Computed values

DFT (r2SCAN) predicts that the point defect In_Fe in cubic BaFeO₃ in No. 221 (1 out of 8) has a N(E) within ~0.4 eV of EF of 0.132 states/eV per atom, a spin polarization ratio near the Fermi energy of 37.27 %, a total spin magnetic moment of the cell of 26.97 μ_B and a largest atomic spin magnetic moment of 3.417 μ_B.

SevenNet-l3i5 (machine-learned potential) predicts that a (110) slab of tetragonal RhCu in No. 141 (d_slab = 11.7 Å) has an E_surf of 1.7 J m-2.

DFT (LDA) predicts that a (010) slab of monoclinic Ag₂AlTe₃ in No. 9 (d_slab = 6.6 Å) has a N(E) within ~0.2 eV of EF of 0.804 states/eV per atom.

r²SCAN+rVV10 predicts that the (010) surface of Ca2HfPbO6 in P21/c (5.8 Å film) has an electron affinity χ of 3.6 eV.

DFT-PBEsol gives SrIrRhO6 in P312 a heat of formation of -1.3 eV/atom.

optB88-vdW predicts that Cu substituting for Pd in Mg5PdZn2 in Fmmm (1 in 4) (remark: doubtful) has a N(E) within ~0.4 eV of EF of 0.305 states/eV per atom.

DFT-PBEsol predicts that a (110) slab of tetragonal ScZr₄N₅ in No. 87 (d_slab = 20.3 Å) has an E_surf of 2.4 J m-2.

When bulk TaNO (P21/c) is measured, the band gap is 2.5 eV (approximate value). hybrid DFT (HSE06) predicts that a (100) slab of baddeleyite-type TaNO (d_slab = 14.7 Å) has a calculated band gap of 2.7 eV.

HISS predicts that the (100) surface of Sr2Ag in Pnma (8.8 Å film) has a N(E) within ~0.2 eV of EF of 0.696 states/eV per atom.

DFT (r2SCAN) predicts that Pb substituting for Sn (5-fold site) in Sr2Rh4Sn3Sb in C222 (1 in 9) has a lattice constant a of 6.483 Å, a cell parameter along the b axis of 6.489 Å, a c lattice constant of 10.62 Å, a ⟨d⟩ from the doped site to its 5 NNs of 2.714 Å and a change in cell volume per atom of 0.608 %.

hybrid DFT (HSE06) predicts that the point defect V_Pd⁰ in tetragonal Mg₅Pd in No. 123 (cell size N_atoms = 24) has a N(E) within ~0.4 eV of EF of 0.326 states/eV per atom.

DFT (LDA) gives monoclinic InVO4 in C2/m a calculated maximum gap around the Fermi energy of 2.978 eV and a calculated electronic gap between occupied and empty levels of 2.978 eV.

optB88-vdW predicts that a (010) slab of orthorhombic Sr₂CaGa₂Ge₂ in No. 71 (d_slab = 9.2 Å) has a workfunction of 3.4 eV.

Measurements on PbBiO2Cl (Cmcm) find a volume of 19.49 Å³/atom (diffraction). DFT (LDA) gives PbBiO2Cl in Cmcm a V/N of 18 Å³ per atom.

r²SCAN+rVV10 gives the point defect Vac_O⁰ (5-fold site) in trigonal K₂BaMnV₂O₈ in No. 164 (cell size N_atoms = 28) a total spin magnetic moment of the cell of 10 μ_B and a largest atomic spin magnetic moment of 4.341 μ_B.

PET-MAD-S 1.6 (machine-learned potential) predicts that tetragonal Zn₂SnSe₄ in No. 111 has an elastic modulus C44 of 35.86 GPa, a Hill-averaged Poisson ratio of 0.255, a longitudinal sound speed in the polycrystalline material of 3.778 km s⁻¹, a transverse elastic wave velocity in the polycrystal of 2.167 km s⁻¹ and a Debye temperature derived from elastic moduli of 243.1 K.

DFT (r2SCAN) gives monoclinic La₃Pd₄Zn₄ in No. 12 a N(E) within ~0.4 eV of EF of 0.520 states/eV per atom.

PET-OMAD-S (machine-learned potential) predicts that Pb2CdSnSe4 in R3m has a lowest zone-centre optic mode frequency (negative when imaginary) of 42.66 1/cm.

In the lab, NpS (Fm-3m) shows an ordered moment of 0.9 μB (for Np, 4.2 K). DFT (r2SCAN) predicts that cubic NpS in No. 225 has a N(E) within ~0.2 eV of EF of 1.826 states/eV per atom, an average band velocity magnitude at EF of 1.650 10⁵ m/s, a spin polarization ratio near the Fermi energy of 71.12 % and a largest atomic spin magnetic moment of 3.629 μ_B.

hybrid DFT (HSE06) gives the point defect Hf_Sc in tetragonal LaScTiIr₂ in No. 119 (1 out of 5) (remark: doubtful: the average over energy may be far from the value at the Fermi level itself, and can even change the other way) a N(E) within ~0.4 eV of EF of 0.761 states/eV per atom.

r²SCAN+SOC predicts that Sn substituting for Zr in Sr2ZrAlO6 in Fm-3m (1 in 4) has a N(E) within ~0.4 eV of EF of 0.480 states/eV per atom.

DFT-PBEsol predicts that a (100) slab of monoclinic SnSe₃ in No. 11 (d_slab = 11.1 Å) has an avg. NN distance rNN of 2.487 Å, a film thickness t from the outermost nuclear positions of 8.899 Å and a minimum atomic pair distance r_min of 2.210 Å.

DFT (r2SCAN) gives the point defect Oᵢ⁰ in hexagonal CaCuAs in No. 187 (cell size N_atoms = 24) a N(E) within ~0.4 eV of EF of 0.226 states/eV per atom.

PET-OMat-S (machine-learned potential) predicts that tetragonal VPd₅Au₂ in No. 139 (remark: without LO-TO splitting) has a maximum zone-center phonon frequency (no LO-TO splitting) of 210 1/cm.

optPBE-vdW predicts that a (010) slab of monoclinic PbCuF₄ in No. 12 (d_slab = 11.5 Å) has an electron affinity χ of 7.2 eV.

r²SCAN+SOC predicts that the point defect V_W⁰ (site 2 of 3) in cubic Nb₁₁W₅ in No. 221 (tungsten-rich, 32 atoms/cell) (remark: doubtful: it includes the strain energy of another functional's geometry) has a formation energy E_f of 3.4 eV.

r²SCAN+D3(BJ) gives a two-dimensional structure of rhombohedral InGaSSe₂ in No. 160 (number of layers: 1) (remark: doubtful) an electron affinity χ of 4.0 eV.

hybrid DFT (HSE06) predicts that the point defect Nᵢ⁰ in tetragonal Nb₈Pd in No. 139 (cell size N_atoms = 27) has a N(E) within ~0.4 eV of EF of 0.658 states/eV per atom.

hybrid DFT (HSE06) gives the point defect Sr_Nb⁰ in monoclinic Sr₂FeNbO₆ in No. 14 (cell size N_atoms = 40) (remark: not the ground state; doubtful) a largest atomic spin magnetic moment of 4.138 μ_B.

In the lab, undoped AgAlO2 (3-layer polytype, R-3m) shows a band gap of 3.2 eV (powder, diffuse reflectance). DFT-PBEsol gives Pt substituting for Ag in delafossite AgAlO2 in R-3m (1 in 7) a calculated maximum gap around the Fermi energy of 1.086 eV and a calculated electronic gap between occupied and empty levels of 0.000 eV.

PET-OMAD-S (machine-learned potential) gives a (001) slab of orthorhombic ScBiO₃ in No. 62 (d_slab = 11.1 Å) an E_surf of 1.0 J m-2.

DFT-PBEsol gives tetragonal Zr₈Bi in No. 139 an elastic modulus C33 of 111.6 GPa, an elastic modulus C44 of 66.18 GPa, a Hill-averaged Poisson ratio of 0.351, a longitudinal sound speed in the polycrystalline material of 4.287 km s⁻¹, a transverse elastic wave velocity in the polycrystal of 2.054 km s⁻¹ and a Debye temperature derived from elastic moduli of 244.1 K.